crystal, symmetry, system, theory, remark, result, measured
intermetallic PdAuBi3, "P21/m, monoclinic", -, r²SCAN, -, average volume per atom 26 A^3/atom, -
cesium silver tantalum telluride (Cs2AgTaTe4), "Fddd, orthorhombic", -, r²SCAN, -, formation energy -0.8 eV/atom, -
monoclinic Sm2Mo3O12, -, -, HSE06, 4f levels left out, calculated smallest valence-to-conduction band separation at the same k-point 5.04 eV, -
rubidium cadmium oxide (Rb2CdO2), "P21/c, monoclinic", pH: 7, "a Pourbaix diagram (r2SCAN, with tabulated energies of ions and oxides)", -, "thermodynamic driving force for aqueous decomposition at pH 7 and a potential of 1.23 V 1.03 eV/atom; fraction of atoms, not counting oxygen and hydrogen, that pass into solution or the gas phase at pH 7 and a potential of 1.23 V 100 %; V(O-containing solid products)/V(parent) at pH 7, E = 1.23 V 0.0", -
CuSbTe, Cm, -, r²SCAN, -, ρ_calc 6.10 g/cc; signed distance to the hull of all other phases (positive above) 112 meV/atom; cohesive energy (E_coh) 2.87 eV/atom; density of states at the Fermi level 0.55 per eV per atom, -
vanadium telluride (VTe3), "Cmcm, orthorhombic", -, r2SCAN+rVV10, -, exfoliation energy 26.4 meV/Å², -
MoSeS, "Pmma, orthorhombic", -, r²SCAN, -, formation energy -0.9 eV/atom, -
radium silver bismuth telluride (RaAgBiTe3), "Cmcm, orthorhombic", -, r2SCAN+rVV10, -, formation energy -0.8 eV/atom, -
Ag23PbCdO4(PO4)7, P1, (100) surface, r²SCAN, may be polar, surface energy 0.5 J/m^2, -
TiSeS (001), "Imma, orthorhombic", -, r²SCAN, -, work function 5.9 eV, -
trigonal BaSi2, -, -, r2SCAN+rVV10, -, ρ_calc 4.25 g/cc; signed distance to the hull of all other phases (positive above) 12 meV/atom; cohesive energy (E_coh) 4.41 eV/atom; density of states at the Fermi level 0.28 per eV per atom, "density 4.26 g/cm³ (high-pressure form, EuGe2 type)"
Ba13Ta16O48, P4/mmm, neutral O vacancy, r²SCAN, -, vacancy-induced Δμ_tot 0.00 μ_B, -
B3ON2F, "Pnma, orthorhombic", -, r2SCAN+rVV10, -, formation energy -2.0 eV/atom, -
zirconium tantalum nitride (ZrTa2N4), "Cmcm, orthorhombic", -, r²SCAN, -, net spin moment 0.0 μB/atom, -
intermetallic Mn2Ni3Ga (100), "I4/mmm, tetragonal", -, r²SCAN, -, surface energy 1.9 J/m^2, -
palladium germanide (Pd5Ge3), "C2/c, monoclinic", (20-1) facet, r²SCAN, -, surface energy 1.1 J/m^2, -